Calculated properties

lithium bismuthate (R-3, no. 148) by GGA-PBE => energy of formation -1.18 eV/atom
CrAlO2Cl2 (Pmm2), -1.5% uniaxial strain along [010] by SCAN => mean electron mass 1.69 m_e
NbWMo2S8 (Imm2), +3% biaxial strain in the (010) plane by PBE+D3(BJ) => volume 18.5 Å³/atom
wurtzite gallium(III) arsenide (P6_3mc, no. 186), uniaxial strain ∥ [0001]: -0.75% by PW91 => volume 23.6 Å³/atom; vs experimental value: unstrained GaAs (F-43m): volume = 22.59 Å³/atom (diffraction)
CaIrS2O (Cmcm, no. 63), pressure: 2.5 GPa by r²SCAN => longest distance from Ir to its first shell of neighbours 2.338 Å, change in volume -2.591 %
CaY (Pm-3m, no. 221), uniaxial strain ∥ [110]: -1% by GGA-PBE => lowest optical phonon at the zone centre (negative if imaginary) 172.6 cm⁻¹
InAl5N6 (P3m1, no. 156), pressure: 10 GPa by GGA-PBEsol => lattice constant a 3.124 Å, lattice constant c 15.21 Å, density 4.313 g/cm³, mean distance to the nearest neighbour 1.879 Å, shortest distance from N to its first shell of neighbours 1.847 Å, longest distance from N to its first shell of neighbours 2.034 Å
InSnTe2 (P4/mmm, no. 123), (001) biaxial strain, ε = -0.5% by WC => density of states within about 0.2 eV of the Fermi level 0.429 states/eV per atom, mean Fermi velocity 5.846 10⁵ m/s